According to DD-PBE0, MgTl2SnS4 (I-42m) has a computed widest gap near the Fermi level of 1.600 eV and a computed gap between filled and empty levels of 1.600 eV.
At the HSE06 level, the (11-20) PbMn2O6 surface (P-31m) (film 4.9 angstroms in thickness) (remark: not the ground state) shows a computed band gap of 1.98 eV.
At the PBEsol level, C_i^× in ZrCoC (P-62m) (27-atom cell, chemical potentials of the pure elements) shows a formation energy of 0.03 eV.
According to MACE-MPA-0 (machine-learned potential), Sr4Pt2Cu6PbAs7 (Cm) (middle pair) (remark: doubtful: the cells may differ in a second way, such as a distortion that only some of them made, so their differences needn't come from the stated change) has an interaction energy of the pair (negative for attraction) of -0.096 eV.
According to r2SCAN, In2Al2P3Sb (R3m) has a density of states within about 0.4 eV of the Fermi level of 0.065 states/eV per atom.
According to SOGGA, the (101) AlSb surface (P42/mnm) (film 11.3 angstroms in thickness) has a computed band gap of 0.81 eV. Measurements on bulk AlSb (F-43m) find a band gap of 1.68 eV (27 K).
According to PBEsol, rutile MgF2 (P42/mnm) has a formation energy of -3.54 eV per atom. Experiment gives MgF2 (P42/mnm) a formation enthalpy of -1124.2 kJ/mol, or -3.8839 eV/atom (298 K).
According to PBEsol, BaLaCo2O5 (P4/mmm) has a computed band gap of 0.00 eV.
According to PBEsol, Ti4Mn4Co4Sn3Ge (P-43m) has a transverse speed of sound in a polycrystal of 3.530 km/s and an elastic Debye temperature of 497.1 K.
According to PBEsol, a neutral Si vacancy in Ge3Si (Pmc21) (32-atom cell) has a computed gap between filled and empty levels of 0.000 eV.
According to HSE06, the (110) Ta5Mo surface (P4/mmm) (film 4.6 angstroms in thickness) has a computed band gap of 0.00 eV.
At the PET-OMat-S (machine-learned potential) level, the (001) Nb4O5 surface (P42/nmc) (film 7.2 angstroms in thickness) shows a surface energy of 1.66 J/m².